DFT results

crystal; symmetry; case; theory; remark; result; measured
rocksalt OSr; Fm-3m; -; AFQMC on cohesion (against r2SCAN); -; change in cohesive energy on going from DFT to auxiliary-field QMC -0.07 eV per atom; -
monoclinic Ag3GaO8P2; C2/m; -; r2SCAN; -; V/N 12 Å3/atom; -
Cr4Al; I4/m; no spin; r2SCAN; -; ΔH_f 0.1 eV per atom; -
tetragonal CsLiO2Zn; I-4m2; -; r2SCAN; -; bulk elastic modulus 57 GPa; -
normal spinel Al2MgO4(100) slab; -; -; r2SCAN; -; ionization potential 6.5 eV; -
rhombohedral Co8FeHf3; R3m; -; r2SCAN; -; "maximum magnetic moment on an individual atom 3.13 μB; J_s 0.95 T; absolute spin polarisation at the Fermi level 32 %; energy gain of the FM state over the most stable alternative spin configuration 30 meV per magnetic atom"; -
tetragonal Ir3MgTi2; P4/mmm; -; r2SCAN; -; bulk elastic modulus 185 GPa; -
monoclinic K2Mg3S4; P2/c; -; r2SCAN+rVV10; -; "G 10 GPa; E 27 GPa"; -
Sr4NiTaO8; Cmmm; -; r2SCAN+U; the magnetic order is undecided; "maximum magnetic moment on an individual atom 1.12 μB; J_s 0.06 T; energy gain of the FM state over the most stable alternative spin configuration 0.0 meV per magnetic atom"; -
triclinic InPO4·H2O; P-1; -; HSE06; -; calculated E_gap 5.6 eV; -
tetragonal As4BeMgSi2; I-4; -; r2SCAN; -; "direction-averaged CLTE at 300 K (full QHA with r2SCAN) 5.7 ×10⁻⁶ K⁻¹; absolute ratio of negative- to positive-Grüneisen mode contributions to thermal expansion at 300 K, calculated with r²SCAN 11 %; minimum eigenvalue of the thermal expansion tensor at T = 300 K calculated with r2SCAN 3.9 ×10⁻⁶ K⁻¹; maximum coefficient of linear thermal expansion in any direction at 300 K (r2SCAN) 6.5 ×10⁻⁶ K⁻¹"; -
Ba2MgMoO6; Fm-3m; -; HSE06; -; "calculated min. direct gap 3.51 eV; calculated SOC-corrected band gap 3.45 eV"; band gap = 2.7 eV (powder, diffuse reflectance)
monoclinic Co2Fe9; C2/m; -; r2SCAN; -; "G 86 GPa; E 225 GPa"; -
orthorhombic NiSr6; Cmcm; -; r2SCAN; -; net magnetic moment μ 0.0 μ_B/atom; -
Dy2PdGe; P21/m; -; r2SCAN; 4f moments left out; net magnetic moment μ 0.0 μ_B/atom; -
tetragonal Al2GaTa(101) slab; I4/mmm; -; r2SCAN; -; vacuum work function 4.5 eV; -